{"formula": "Sc6Rh30Ge19", "sg": "Pm", "xc": "r²SCAN", "volume [Å3/atom]": 15}
{"formula": "TiGa2", "sg": "Cmcm", "xc": "r²SCAN", "volume [Å3/atom]": 16}
{"formula": "KAg3S2", "sg": "P-3m1", "xc": "r²SCAN", "volume [Å3/atom]": 27}
{"formula": "Li2CoRhO4", "sg": "R-3m", "xc": "r²SCAN+rVV10", "volume [Å3/atom]": 9}
{"formula": "ScNiSn", "sg": "Pnma", "experiment": "volume 18.03 Å³/atom (diffraction)", "xc": "r²SCAN+rVV10", "volume [Å3/atom]": 18}
{"formula": "LiBiS2", "sg": "R-3m", "xc": "r²SCAN+rVV10", "volume [Å3/atom]": 21}
{"formula": "Li5Mg2In2Al", "sg": "R-3m", "xc": "PBEsol", "volume [Å3/atom]": 18}
{"formula": "HgZnAsO4", "sg": "P-1", "xc": "r²SCAN+rVV10", "volume [Å3/atom]": 14}